Computed values

- GaP in Pa-3: MS-PBEl (remark: doubtful: it includes the strain energy of another functional's geometry) formation energy -0.22 eV per atom [experimental value: GaP (F-43m): formation enthalpy = -103.2 kJ/mol (298 K, tin solution calorimetry)]
- RuRhGaGe in F-43m: AM05 formation energy -0.48 eV per atom
- IrCu in P4mm: BLYP formation energy 0.11 eV per atom
- ordered Zn0.75Cd0.25S0.5Se0.5 in Cm: vdW-DF2 formation energy -0.80 eV per atom
- Ca2BrCl7 in P1: rVV10 (remark: doubtful: it includes the strain energy of another functional's geometry) formation energy -1.62 eV per atom
- Ga6P4AsSb in P3m1: HSE06 hybrid DFT formation energy -0.41 eV per atom
- MnZn3Se4 in P-42m: r2SCAN meta-GGA formation energy -0.86 eV per atom
- BaIn2TeSe3 in C2: DFT (PBEsol) formation energy -0.92 eV per atom
- MgRhGa in P-62m: optB88-vdW (remark: doubtful: it includes the strain energy of another functional's geometry) formation energy -0.48 eV per atom
- Sn3Te2I2 in C2/m: r²SCAN+rVV10 formation energy -0.48 eV per atom
- SrIr5 in P6/mmm: HSE06 hybrid DFT formation energy 0.08 eV per atom
- Sc2GeSe4 in R-3m: rVV10 formation energy -0.60 eV per atom
- double perovskite Ba2ScTaO6: r2SCAN meta-GGA formation energy -3.50 eV per atom
- TaHf4VC3 in P3m1: HSE06 hybrid DFT (remark: doubtful: it includes the strain energy of another functional's geometry) formation energy -0.62 eV per atom
- Th3S3H3IBr2 in Cm: MS0 (remark: doubtful: it includes the strain energy of another functional's geometry) formation energy -1.56 eV per atom
- TiCoGe in P63/mmc: r2SCAN meta-GGA (remark: doubtful: a missing or small moment may come from starting with too little spin, or none) formation energy -0.48 eV per atom
- BaAg2SnS2Se2 in C2: DFT-LDA (remark: doubtful: it includes the strain energy of another functional's geometry) formation energy -0.74 eV per atom
- Sb2Te5 in C2/m: vdW-DF3-opt1 formation energy 0.04 eV per atom
- ordered HfTa0.5Nb0.5C2 in I4/mmm: PET-OMat-S (machine-learned potential) formation energy -0.82 eV per atom
- Y3PdIn2Al3 in P-62m: DFT (PBEsol) formation energy -0.68 eV per atom
- SrPt2Cu3 in P6/mmm: r2SCAN meta-GGA formation energy -0.38 eV per atom
- Rb2LaBiTe2S2 in P2/m: HSE06 hybrid DFT formation energy -1.27 eV per atom
- Mo2Ru3Al2Rh in Amm2: r²SCAN+SOC formation energy -0.25 eV per atom
- Ba2CaTe3 in P-3m1: DFT-LDA formation energy -1.74 eV per atom
- Au2HgGeTe4 in I-42m: mBEEF formation energy -0.18 eV per atom
- Sc2PdCu in P4/mmm: MACE-MPA-0 (machine-learned potential) formation energy -0.59 eV per atom
- Li2CdSnTe4 in I-4: HSE06 hybrid DFT formation energy -0.68 eV per atom
- LaYPdZn in F-43m: SOGGA formation energy -0.48 eV per atom
- KLi2As in R-3m: PET-OMAD-S+D3(BJ) (machine-learned potential) formation energy -0.62 eV per atom
- ZrNbTiN3 in P6322: r2SCAN meta-GGA formation energy -1.40 eV per atom
- In5GaAs3Bi3 in P3m1: DFT-LDA (remark: doubtful: it includes the strain energy of another functional's geometry) formation energy -0.01 eV per atom
- Mn2Pt3 in I4/mmm: PET-OMat-S (machine-learned potential) (remark: not the ground state) formation energy -0.35 eV per atom